Computed values

| formula | space group | system | theory | volume [A^3/atom] | measured |
|---|---|---|---|---|---|
| CaScCu2Si2 | P-3m1, No. 164 | - | vdW-DF3-opt2 | 17.3 | - |
| Mo3SnS6Se2 | P3m1, No. 156 | - | rVV10 | 20.3 | - |
| manganese telluride | Cmc21, No. 36 | - | vdW-DF-C09 | 29.5 | MnTe (P63/mmc): volume = 24.89 Å³/atom (diffraction) |
| RbY2TlSe4 | P-6m2, No. 187 | - | r²SCAN | 29.9 | - |
| Ti3Nb3Al2C4 | P-3m1, No. 164 | - | TM | 13.0 | - |
| Al5N2Sb2P | Cm, No. 8 | - | HISS | 17.9 | - |
| nickel selenide | Fm-3m, No. 225 | - | BLYP | 16.7 | NiSe (P63/mmc): volume = 15.55 Å³/atom (diffraction) |
| Sn2HfGeN4 | Cm, No. 8 | - | GGA-PBEsol | 15.2 | - |
| In3SbSe2 | I4/mmm, No. 139 | - | HSE | 26.1 | - |
| palladium tetrafluoride | Fdd2, No. 43 | +0.8% (001) biaxial strain | r2SCAN+D3(BJ)-ATM | 12.4 | unstrained PdF4 (Fdd2): volume = 12.57 Å³/atom (diffraction) |
| wurtzite cadmium oxide | P63mc, No. 186 | optimized starting from the Cmc2_1 phase | WC | 16.1 | CdO (Fm-3m): volume = 12.95 Å³/atom (diffraction) |
| Ra2MgSeO6 | Fm-3m | - | PET-MAD-S 1.6 (machine-learned potential) | 13.1 | - |
| CaCdLaAg | P4mm | - | GGA-PBEsol | 26.5 | - |
| Rh2O3(II)-type indium oxide | - | under uniaxial strain of -0.75% in the [010] direction | r2SCAN+D4 | 12.2 | unstrained In2O3 (R-3c): volume = 12.61 Å³/atom (diffraction) |
| Mg4SSe3 | Pm-3m, No. 221 | under uniaxial strain of -1% in the [001] direction | vdW-DF2 | 21.0 | - |
| TaNiGa | F-43m, No. 216 | -2% (001) biaxial strain | GGA-PBEsol | 14.9 | - |
| SrMg4Ge3 | P4/mmm, No. 123 | - | r²SCAN | 22.5 | - |
| half-Heusler HfPdSn | - | -2.4% (111) biaxial strain | r²SCAN | 20.4 | unstrained HfPdSn (F-43m): volume = 20.83 Å³/atom (diffraction) |
| TlMgZnBO3Br2 | R3, No. 146 | - | LDA+U | 21.4 | - |
| LaIr3Ni2 | P6/mmm, No. 191 | - | r²SCAN | 16.2 | - |
| In6Sb3Te2Se | C2/m | - | PET-MAD-S 1.6 (machine-learned potential) | 28.1 | - |
| TiTaNbAl | F-43m, No. 216 | - | PET-OMAD-S (machine-learned potential) | 16.7 | - |
| Li10N3Br | P-6m2, No. 187 | -1% (0001) biaxial strain | HSE | 12.5 | - |
| AgInSn | Amm2, No. 38 | - | r²SCAN | 23.1 | - |
| K5AuI2Br2 | Cm | - | r2SCAN+rVV10 | 38.2 | - |
| Cu2ZnSiS4 | Pc | +1% uniaxial strain along [100] | GGA-PBEsol | 17.6 | unstrained Cu2ZnSiS4 (Pmn21): volume = 18.26 Å³/atom (296 K, diffraction) |
| Y2TeSeF2 | C2/m, No. 12 | - | PET-MAD-S 1.6 (machine-learned potential) | 22.7 | - |
| ScIr2AgB2 | Cmmm, No. 65 | - | PET-OMat-S (machine-learned potential) | 13.8 | - |
| ditungsten nitride | P63/mmc, No. 194 | - | PET-MAD-S 1.6 (machine-learned potential) | 12.1 | - |
| Hf2TiS2Se4 | P3m1, No. 156 | -3% (0001) biaxial strain | r2SCAN+D3(BJ) | 22.1 | - |
| HfPd2P2 | P-3m1, No. 164 | - | HSE | 16.4 | - |
| SrGaAlS4 | P4/nbm, No. 125 | - | CAM-B3LYP | 24.4 | - |